| Compound | Space group | System | lab value | Functional | Remark | Heat of formation [eV atom⁻¹] |
|---|---|---|---|---|---|---|
| rhombohedral GeSb2Se2Te2 | No. 160 | ultrathin sheet, 1L nanosheet | - | WC | doubtful: it includes the strain energy of another functional's geometry | -0.16 |
| Hf5C2N3 | R-3m | - | - | DFT-r2SCAN | doubtful: it includes the strain energy of another functional's geometry | -1.65 |
| Bi3SbAs2Se3Te6 | - | ultrathin sheet | - | revTPSS | doubtful: it includes the strain energy of another functional's geometry | -0.15 |
| tetragonal K2NaScF6 | No. 123 | - | - | DFT-PBEsol | doubtful: it includes the strain energy of another functional's geometry | -3.25 |
| rhombohedral TlGa3Al4 | No. 166 | - | - | DFT-PBEsol | - | 0.13 |
| Janus PtSSe | No. 156 | - | - | rev-vdW-DF2 | - | -0.45 |
| rhombohedral Cd2AsI | No. 160 | - | - | MS2 | doubtful: it includes the strain energy of another functional's geometry | -0.23 |
| ellisite (Tl3AsS3) | - | - | - | DFT-PBE | - | -0.30 |
| trigonal VMoN2 | No. 164 | - | - | SevenNet-l3i5 (machine-learned potential) | - | -0.76 |
| monoclinic InAsS4 | No. 10 | - | - | PBE+D3(BJ) | - | -0.20 |
| ScSbSe2Te | R3m | sheet, 1 layer | - | DFT (LDA) | - | -0.79 |
| Pt2Si | I4/mmm | - | formation enthalpy = -213.4 kJ/mol | DFT-r2SCAN | doubtful: it includes the strain energy of another functional's geometry | -0.74 |
| monoclinic PdNi4 | No. 12 | - | - | SevenNet-0 (machine-learned potential) | - | 0.06 |
| tetragonal Mn2SeTe | No. 99 | ultrathin sheet, 1L nanosheet | - | DFT (LDA) | doubtful: it includes the strain energy of another functional's geometry | 0.06 |
| In2Ga3AlSb2As4 | Cm | - | - | DFT-r2SCAN | - | -0.35 |
| monoclinic Ag2CuNiAu4Sn4 | No. 12 | - | - | PET-OMat-S (machine-learned potential) | - | -0.10 |
| tetragonal TiCo2Al | No. 123 | - | TiCo2Al (Fm-3m): formation enthalpy = -220 kJ/mol (powder, 298 K, high-temperature direct synthesis calorimetry) | DFT-PBE | - | -0.54 |
| SnSi5C6 | P3m1 | - | - | DFT-r2SCAN | doubtful: it includes the strain energy of another functional's geometry | -0.05 |
| 2H-WSSe | - | - | - | DFT (LDA) | - | -0.82 |
| rutile RuO2 | - | - | formation enthalpy = -72.8 kcal/mol (298 K) | DFT-PBEsol | - | -1.16 |
| tetragonal ZnGeSb2 | No. 115 | - | - | PET-OMAD-S (machine-learned potential) | doubtful: it includes the strain energy of another functional's geometry | 0.15 |
| monoclinic HfSnGe2O8 | No. 10 | - | - | rSCAN | doubtful: it includes the strain energy of another functional's geometry | -2.34 |
| AgCu2Sn | Cmcm | - | - | DFT-r2SCAN | - | 0.09 |
| orthorhombic In2GaP2As | No. 44 | - | - | DFT-PBEsol | - | -0.25 |